Calculated properties

## potassium tetrabromopalladate(II) (space group P4/mmm, #123)
DFT (r2SCAN) results
atomic volume: 34.0 A^3/atom
experimental value: volume 33.79 Å³/atom (diffraction)

## BeHgS₂ (space group P3m1, #156)
r2SCAN+rVV10 results
atomic volume: 19.4 A^3/atom

## InAl2N3 (space group I-4m2), -1.5% biaxial strain in the (001) plane
PET-OMat-S (machine-learned potential) results
atomic volume: 12.1 A^3/atom

## Pb₄TeS₃ (space group Pm3̄m, #221)
PET-OMAD-S (machine-learned potential) results
atomic volume: 28.0 A^3/atom